Crystal & Symmetry & System & Theory & Remark & Result & expt. \\
\hline
CoBaF6 & No. 166 & - & PET-OMat-S (machine-learned potential) & - & C44 13.96 GPa; Hill-averaged Poisson ratio 0.333; longitudinal wave velocity of the polycrystalline aggregate 3.932 km/s; S-wave velocity of the polycrystalline material 1.967 km/s; Debye temperature (elastic) 270.8 K & - \\
Ca4Po3Te & No. 221 & - & DD-r2SCANH & - & calculated band gap 2.6 eV & - \\
Hg2Cd3S4Se & No. 160 & - & DFT-PBEsol & - & B_0 59 GPa & - \\
In2Na2Se3Te & No. 5 & - & DFT (r2SCAN) & - & volume per atom 32 A^3/atom & - \\
Pb3HgSe4 & No. 215 & - & DFT-PBEsol & - & highest phonon frequency at q = 0 for the cell used in the calculation 150.8 cm^-1 & - \\
GaZn2PN4 & No. 82 & (001) plane strained biaxially by +1% & hybrid DFT (HSE06) & without LO-TO splitting & highest Γ-point phonon frequency 898 cm^-1 & - \\
rhombohedral perovskite CuLaO3 & - & (10-10) plane strained biaxially by -1.5% & DFT (LDA) & - & volume per atom 11 A^3/atom & unstrained CuLaO3 (R-3c): volume 11.54 Å³/atom (diffraction) \\
Ir3Re & No. 194 & - & hybrid DFT (HSE06) & - & formation energy from the elements -0.2 eV/atom & - \\
ordered Sn0.5Ge0.125Si0.375 & No. 160 & shear strain of +2.25% between the [1-100] and [0001] directions & HISS & - & strain energy 1.578 meV atom⁻¹; τ_shear 0.836 GPa & - \\
Zn2Ba2OSe2F2 & No. 139 & - & sX-LDA & - & calculated band gap 2.6 eV & - \\
Ni2P & No. 225 & - & DFT-PBEsol & without LO-TO splitting & highest Γ-point phonon frequency 373 cm^-1 & - \\
beta-BeO & - & - & r2SCAN+D3(BJ)-ATM & without LO-TO splitting & highest Γ-point phonon frequency 1001 cm^-1 & BeO (bromellite, P63mc): highest zone-centre phonon 1097 cm⁻¹ (Raman) \\
ZnTe & No. 181 & - & WC & - & volume per atom 25 A^3/atom & ZnTe (F-43m): volume 28.22 Å³/atom (diffraction) \\
AlIn3As2P2 & No. 42 & - & DFT-PBEsol & without LO-TO splitting & highest Γ-point phonon frequency 392 cm^-1 & - \\
V2MoIr & Fm-3m & - & PET-OMat-S (machine-learned potential) & - & min. optical phonon freq. at Γ (imag. as negative) 149.9 cm^-1 & - \\
beta-MoGe2 & - & uniaxial strain ∥ [001]: -0.8% & DFT-PBEsol & - & volume per atom 15 A^3/atom & unstrained MoGe2 (Pnma): volume 15.65 Å³/atom (diffraction) \\